DFT results

In the lab, MgWO4 (P2/c) shows a band gap of 4.06 eV (wolframite, direct, optical absorption). With rev-vdW-DF2, we obtain for wolframite-type MgWO4 a calculated E_gap of 3.31 eV. When CaAl2Si2O7(OH)2·H2O (Cmcm) is measured, the volume is 8.88 Å³/atom (295 K, diffraction). Calculations on lawsonite (CaAl2Si2O7(OH)2·H2O) in Cmcm, orthorhombic with LDA yield a mean atomic volume of 8.6 Å^3/atom. Measurements on BiOCl (P4/nmm) find a smallest direct gap of 3.5 eV (298 K, optical absorption). With G₀W₀@PBE, we obtain for bismoclite (BiOCl) (using the r2SCAN-rVV10 relaxed structure) a calculated smallest direct gap of 4.13 eV. Calculations on layered perovskite Sr2TiO4 with PBEsol, harmonic, on the crystal relaxed again in that yield a highest zone-centre mode frequency (LO/TO splitting included) of 724 cm⁻¹.